Simulation summary

Task: estimate the PBEsol result for MgZn2O3 in Cmc21 (-1.5% biaxial strain in the (001) plane).
Answer: a-axis lattice constant 3.213 angstrom, b-axis length 16.58 angstrom, length of lattice vector c 5.263 angstrom, density ρ 4.810 g cm⁻³, mean nearest-neighbour (NN) spacing 1.959 angstrom and shortest center-to-vertex distance in the Zn coordination polyhedron 1.964 angstrom

Task: estimate the PBE result for Al₂Hg₃Co₆ in P6₃/mcm.
Answer: a-axis lattice constant 6.648 angstrom and length of lattice vector c 8.626 angstrom

Q: What does PBEsol give for Ti₂NaCAs in P4mm?
A: The a-axis lattice constant is 4.034 angstrom, the length of lattice vector c is 5.850 angstrom, the density ρ is 3.588 g cm⁻³, the mean nearest-neighbour (NN) spacing is 2.254 angstrom, the shortest center-to-vertex distance in the C coordination polyhedron is 2.078 angstrom and the maximum distance from C to its first-shell neighbors is 2.078 angstrom.

Task: estimate the PBEsol result for SnGe₂N₄ in R3m.
Answer: a-axis lattice constant 6.006 angstrom, length of lattice vector c 14.88 angstrom, density ρ 6.858 g cm⁻³, mean nearest-neighbour (NN) spacing 1.981 angstrom, shortest center-to-vertex distance in the N coordination polyhedron 1.924 angstrom and maximum distance from N to its first-shell neighbors 2.138 angstrom

Q: What does PBE give for Si₂CGe in R3m (uniaxially strained by -3% along [0001])?
A: The a-axis lattice constant is 3.484 angstrom, the length of lattice vector c is 17.45 angstrom, the density ρ is 3.824 g cm⁻³, the mean nearest-neighbour (NN) spacing is 2.035 angstrom, the shortest center-to-vertex distance in the Ge coordination polyhedron is 2.274 angstrom and the maximum distance from Ge to its first-shell neighbors is 2.350 angstrom.

Task: estimate the PBEsol result for GaP in R-3m (+0.75% biaxial strain in the (0001) plane).
Answer: a-axis lattice constant 3.856 angstrom, length of lattice vector c 19.02 angstrom, density ρ 4.096 g cm⁻³, mean nearest-neighbour (NN) spacing 2.293 angstrom, shortest center-to-vertex distance in the Ga coordination polyhedron 2.380 angstrom and maximum distance from Ga to its first-shell neighbors 2.449 angstrom
Measurements on unstrained GaP (zincblende, F-43m) find a density of 4.14 g/cm³ (300 K).

Q: What does PBE give for Ti₂LaKO₆ in Amm2 (uniaxially strained by -2% along [001])?
A: The a-axis lattice constant is 7.915 angstrom, the b-axis length is 5.582 angstrom, the length of lattice vector c is 5.493 angstrom, the density ρ is 5.059 g cm⁻³, the mean nearest-neighbour (NN) spacing is 2.087 angstrom and the average transverse strain is 0.316 %.

Q: What does PBEsol give for Ni₅Ru₃Ge₂Si₂ in P3m1 (biaxially strained by +0.8% in the (0001) plane)?
A: The a-axis lattice constant is 4.028 angstrom, the length of lattice vector c is 10.25 angstrom, the density ρ is 9.204 g cm⁻³, the mean nearest-neighbour (NN) spacing is 2.403 angstrom, the shortest center-to-vertex distance in the Ru coordination polyhedron is 2.396 angstrom and the maximum distance from Ru to its first-shell neighbors is 2.883 angstrom.

Task: estimate the PBE result for spinel Sn3N4 in Fd-3m.
Answer: a-axis lattice constant 9.142 angstrom, density ρ 7.167 g cm⁻³, mean nearest-neighbour (NN) spacing 2.147 angstrom, shortest center-to-vertex distance in the N coordination polyhedron 2.123 angstrom and maximum distance from N to its first-shell neighbors 2.206 angstrom
In the lab, Sn3N4 (Fd-3m) shows a = 9.037 Å (powder, neutron diffraction) and a density of 7.42 g/cm³ (γ, spinel).

Task: estimate the PBE+U result for Fe₁₇Eu₂C₃ in R3̄m.
Answer: a-axis lattice constant 8.748 angstrom and length of lattice vector c 12.41 angstrom

Task: estimate the r2SCAN+rVV10 result for ReMo₃S₈ in Pmm2.
Answer: a-axis lattice constant 3.166 angstrom, b-axis length 12.37 angstrom, length of lattice vector c 5.508 angstrom, density ρ 5.621 g cm⁻³ and mean nearest-neighbour (NN) spacing 2.394 angstrom

Q: What does PBE give for ZrSi₃C₄ in P3m1?
A: The a-axis lattice constant is 3.197 angstrom, the length of lattice vector c is 10.77 angstrom, the density ρ is 3.892 g cm⁻³ and the mean nearest-neighbour (NN) spacing is 1.938 angstrom.

Task: estimate the PBEsol result for Ni₂MgP in Pnma (uniaxially strained by -1% along [001]).
Answer: a-axis lattice constant 6.410 angstrom, b-axis length 6.290 angstrom, length of lattice vector c 4.921 angstrom, density ρ 5.781 g cm⁻³, mean nearest-neighbour (NN) spacing 2.316 angstrom and shortest center-to-vertex distance in the Ni coordination polyhedron 2.225 angstrom
As measured, Ni2MgP (Pnma) has a = 6.477, b = 6.364, c = 5.001 Å (Guinier X-ray powder diffraction, on the paper's own axes).

Q: What does PBEsol give for a nanosheet of Mo₂SSe₃?
A: The a-axis lattice constant is 3.236 angstrom, the b-axis length is 5.600 angstrom, the mean nearest-neighbour (NN) spacing is 2.453 angstrom, the thickness between the outermost atoms is 3.381 angstrom, the shortest center-to-vertex distance in the Mo coordination polyhedron is 2.388 angstrom and the maximum distance from Mo to its first-shell neighbors is 2.523 angstrom.

Q: What does r2SCAN give for InGa5P6 in Cm?
A: The a-axis lattice constant is 20.32 angstrom, the b-axis length is 3.906 angstrom, the length of lattice vector c is 6.775 angstrom, the density ρ is 4.252 g cm⁻³, the mean nearest-neighbour (NN) spacing is 2.370 angstrom and the lattice angle β of the conventional cell is 109.4 deg.

Task: estimate the LDA result for CuAuO in Cmme (at 3 GPa) (remark: doubtful).
Answer: a-axis lattice constant 5.981 angstrom, b-axis length 6.937 angstrom, length of lattice vector c 4.045 angstrom, maximum distance from O to its first-shell neighbors 2.012 angstrom and relative volume variation -2.414 %

Task: estimate the PBEsol result for Fe6PtNi in P4/mmm (-1% biaxial strain in the (001) plane).
Answer: a-axis lattice constant 3.858 angstrom, length of lattice vector c 6.330 angstrom, density ρ 10.38 g cm⁻³, mean nearest-neighbour (NN) spacing 2.469 angstrom, shortest center-to-vertex distance in the Fe coordination polyhedron 2.442 angstrom and maximum distance from Fe to its first-shell neighbors 3.165 angstrom

Task: estimate the PBE result for CrRe in Pm-3m (at 16 GPa).
Answer: a-axis lattice constant 2.939 angstrom, density ρ 15.58 g cm⁻³, mean nearest-neighbour (NN) spacing 2.546 angstrom and mean bond length between the Cr site and its 8 nearest neighbours 2.546 angstrom

Q: What does PBEsol give for VZrN₂ in R3̄m (at 6 GPa)?
A: The a-axis lattice constant is 3.068 angstrom, the length of lattice vector c is 14.60 angstrom, the density ρ is 7.124 g cm⁻³ and the mean nearest-neighbour (NN) spacing is 2.121 angstrom.

Task: estimate the r2SCAN result for WTi in R3.
Answer: a-axis lattice constant 7.174 angstrom, length of lattice vector c 8.782 angstrom, density ρ 11.79 g cm⁻³, mean nearest-neighbour (NN) spacing 2.590 angstrom and minimum W–neighbor distance d_min 2.518 angstrom

Q: What does PBEsol give for Ni₂Fe₂O in Cmmm (uniaxially strained by -1.5% along [001])?
A: The a-axis lattice constant is 6.166 angstrom, the b-axis length is 6.654 angstrom, the length of lattice vector c is 2.556 angstrom, the density ρ is 7.759 g cm⁻³, the mean nearest-neighbour (NN) spacing is 1.965 angstrom and the shortest center-to-vertex distance in the Ni coordination polyhedron is 1.914 angstrom.

Q: What does PBEsol give for Pd₃Pt₅Si₈ in Pm (uniaxially strained by -2% along [001])?
A: The a-axis lattice constant is 5.580 angstrom, the b-axis length is 3.602 angstrom, the length of lattice vector c is 11.69 angstrom, the density ρ is 10.74 g cm⁻³, the mean nearest-neighbour (NN) spacing is 2.423 angstrom and the shortest center-to-vertex distance in the Pt coordination polyhedron is 2.416 angstrom.

Q: What does PBEsol give for Rb4PtPdC4 in P-3m1 (+1.5% biaxial strain in the (0001) plane)?
A: The a-axis lattice constant is 5.420 angstrom, the length of lattice vector c is 10.42 angstrom, the density ρ is 4.330 g cm⁻³, the mean nearest-neighbour (NN) spacing is 2.173 angstrom, the shortest center-to-vertex distance in the Pt coordination polyhedron is 1.962 angstrom and the maximum distance from Pt to its first-shell neighbors is 1.962 angstrom.

Task: estimate the PBE result for Sm in P6₃/mmc.
Answer: a-axis lattice constant 3.814 angstrom, length of lattice vector c 6.126 angstrom, density ρ 6.471 g cm⁻³ and mean nearest-neighbour (NN) spacing 3.772 angstrom
In experiments on it, a = 3.619 Å (β) and the density is 7.353 g/cm³ (β (hcp), 723 K).

Q: What does LDA give for RhCo3Ni4Al8 in P4/mmm (+2.4% uniaxial strain along [001])?
A: The a-axis lattice constant is 2.803 angstrom, the length of lattice vector c is 23.32 angstrom, the density ρ is 6.621 g cm⁻³, the mean nearest-neighbour (NN) spacing is 2.450 angstrom, the shortest center-to-vertex distance in the Ni coordination polyhedron is 2.457 angstrom and the maximum distance from Ni to its first-shell neighbors is 2.865 angstrom.

Task: estimate the PBEsol result for GeFe2O4 in Fd-3m.
Answer: a-axis lattice constant 8.344 angstrom, density ρ 5.678 g cm⁻³, mean nearest-neighbour (NN) spacing 1.876 angstrom, shortest center-to-vertex distance in the O coordination polyhedron 1.787 angstrom and maximum distance from O to its first-shell neighbors 1.787 angstrom
In the lab, GeFe2O4 (Fd-3m) shows a = 8.411 Å (spinel) and a density of 5.51 g/cm³ (brunogeierite, calculated from X-ray cell).

Q: What does PBEsol give for TaTiC in Imma?
A: The a-axis lattice constant is 6.137 angstrom, the b-axis length is 6.177 angstrom, the length of lattice vector c is 8.357 angstrom, the density ρ is 10.10 g cm⁻³, the mean nearest-neighbour (NN) spacing is 2.115 angstrom and the shortest center-to-vertex distance in the Ti coordination polyhedron is 2.112 angstrom.

Q: What does PBE give for Al₂PAs in R3m (at 1 GPa)?
A: The a-axis lattice constant is 3.954 angstrom, the length of lattice vector c is 19.38 angstrom, the density ρ is 3.035 g cm⁻³, the mean nearest-neighbour (NN) spacing is 2.399 angstrom, the shortest center-to-vertex distance in the P coordination polyhedron is 2.376 angstrom and the maximum distance from P to its first-shell neighbors is 2.403 angstrom.

Q: What does PBE give for TaNbC in P3m1 (-3% uniaxial strain along [0001])?
A: The a-axis lattice constant is 3.151 angstrom, the length of lattice vector c is 24.15 angstrom, the density ρ is 11.43 g cm⁻³, the mean nearest-neighbour (NN) spacing is 2.190 angstrom, the shortest center-to-vertex distance in the Ta coordination polyhedron is 2.187 angstrom and the maximum distance from Ta to its first-shell neighbors is 2.193 angstrom.

Q: What does PBE give for PdPt₆Li in P4/mmm (uniaxially strained by -3% along [001])?
A: The a-axis lattice constant is 3.958 angstrom, the length of lattice vector c is 7.629 angstrom, the density ρ is 17.84 g cm⁻³, the mean nearest-neighbour (NN) spacing is 2.727 angstrom, the shortest center-to-vertex distance in the Li coordination polyhedron is 2.705 angstrom and the maximum distance from Li to its first-shell neighbors is 2.799 angstrom.

Q: What does PBE give for Fe₁₀Cr₂Nd in Immm?
A: The a-axis lattice constant is 4.661 angstrom, the b-axis length is 8.446 angstrom and the length of lattice vector c is 8.523 angstrom.

Q: What does PBE+D3(BJ) give for O1-NiO₂ in P3̄m1 (biaxially strained by +0.75% in the (0001) plane)?
A: The a-axis lattice constant is 2.839 angstrom, the density ρ is 4.949 g cm⁻³, the mean nearest-neighbour (NN) spacing is 1.887 angstrom, the shortest center-to-vertex distance in the O coordination polyhedron is 1.887 angstrom, the maximum distance from O to its first-shell neighbors is 1.887 angstrom and the perpendicular strain ε_⊥ along the (0001) normal is -0.826 %.